Simulation summary

As measured, SnAu (P63/mmc) has a volume of 22.35 Å³/atom (diffraction). DFT-r2SCAN gives δ-SnAu an atomic volume of 23.0 Å3/atom.
DFT-PBE gives hexagonal AuIr in P-6m2 a net magnetic moment μ of 0.00 Bohr magnetons per atom.
DFT (LDA) predicts that trigonal MgPb2S3 in P-3m1 has an atomic volume of 22.2 Å3/atom.
In experiments on Au (Fm-3m), the shear modulus is 28.5 GPa (polycrystal, hard-drawn), the Young's modulus is 78 GPa (isotropic), the C11 is 192.44 GPa (single crystal, 296.5 K), the C12 is 157 GPa (single crystal, 298 K, adiabatic), the C44 is 42 GPa (fcc, 298 K) and the Poisson's ratio is 0.42 (fcc). PET-OMAD-S (machine-learned potential) predicts that cubic gold in Fm-3m has a Voigt–Reuss–Hill shear modulus of 17.57 GPa, a Young's modulus (Voigt–Reuss–Hill average) of 50.86 GPa, an elastic stiffness coefficient c11 of 176.6 GPa, an elastic stiffness coefficient c12 of 152.9 GPa, an elastic stiffness coefficient c44 of 22.94 GPa and a Poisson's ratio (Voigt–Reuss–Hill average) of 0.447.
PET-OMAD-S (machine-learned potential) predicts that L12 Zn3Ti in Pm-3m (remark: without LO-TO splitting) has a highest-frequency Γ mode without LO–TO splitting of 252 cm-1.
DFT (LDA) predicts that tetragonal AuInAg2 in P4/mmm has an atomic volume of 17.2 Å3/atom.
PET-OMAD-S (machine-learned potential) predicts that MoSi2-type CuHf2 (remark: without LO-TO splitting) has a highest-frequency Γ mode without LO–TO splitting of 155 cm-1.
DFT-PBEsol gives wurtzite cadmium monosulfide (6 GPa) a relative change in volume ΔV/V0 of -7.782 %.
Experiment gives unstrained KTaO3 (Pm-3m) a volume of 12.69 Å³/atom (298 K, diffraction). DFT-r2SCAN gives cubic perovskite potassium metatantalate ((001) in-plane biaxial strain of -2%) an atomic volume of 12.3 Å3/atom.
DFT-PBE predicts that trigonal HfSiC2 in P3m1 has a conduction-band effective mass of 0.37 mₑ.
In experiments on Ti (P63/mmc) at ambient pressure, the resistivity is 48 μΩ cm (single crystal, along c, 273 K). In experiments on Ti (hcp, P63/mmc) at ambient pressure, the electron–phonon coupling constant is 0.38. In experiments on Ti (α, hexagonal close-packed, P63/mmc) at ambient pressure, the resistivity is 45.35 μΩ cm (single crystal, in the basal plane, 298 K). DFT-PBEsol predicts that Ti in P6/mmm (at 4 GPa) has a lowest zone-center optical phonon frequency (negative if imaginary) of 141.1 cm-1, a ρab (phonon-limited, 300 K) of 46.37 μΩ cm, a phonon resistivity ρph parallel to c at T = 300 K of 45.64 μΩ cm, a total EPC strength λ of 0.483 and a mean free path le of conduction electrons at 300 K of 3.256 nm.
DFT-PBEsol predicts that GaAlBAs3 in P3m1 has a lowest zone-center optical phonon frequency (negative if imaginary) of 58.08 cm-1, an average κL at 300 K of 25.20 W/(m·K), a κ_lat ⊥ c at 300 K of 27.91 W/(m·K) and an average lattice thermal conductivity of the isotopically pure crystal at 300 K of 25.60 W/(m·K).
DFT-PBEsol predicts that half-Heusler TiRhSb in F-43m has a harmonic mean of the directional hole effective masses of 0.694 mₑ, a Voigt–Reuss–Hill shear modulus of 60.79 GPa, a Young's modulus (Voigt–Reuss–Hill average) of 161.6 GPa, an elastic stiffness coefficient c11 of 230.3 GPa and an elastic stiffness coefficient c12 of 121.2 GPa.
In experiments on BN (F-43m) at ambient pressure, the volume is 5.91 Å³/atom (diffraction). DFT-PBE gives c-boron nitride (8 GPa) an atomic volume of 5.8 Å3/atom.
Measurements on unstrained Mg2SiO4 (forsterite, Pnma) find a thermal conductivity of 3.35 W/(m K) (298 K, substrate ceramic), a thermal conductivity of 3.3 W/(m K) (ceramic) and a thermal conductivity of 5.12 W/(m K). PET-MAD-S 1.6 (machine-learned potential) predicts that Mg2SiO4 in Fd-3m (-0.8% biaxial strain in the (001) plane) has an average κL at 300 K of 33.26 W/(m·K), a κ_lat ⊥ c at 300 K of 33.77 W/(m·K), a lattice thermal conductivity κL along c at 300 K of 32.24 W/(m·K) and an average lattice thermal conductivity of the isotopically pure crystal at 300 K of 34.28 W/(m·K).
Experiment gives CaF2 (Fm-3m) a volume of 13.59 Å³/atom (diffraction). DFT-r2SCAN gives fluorite calcium difluoride an atomic volume of 13.3 Å3/atom.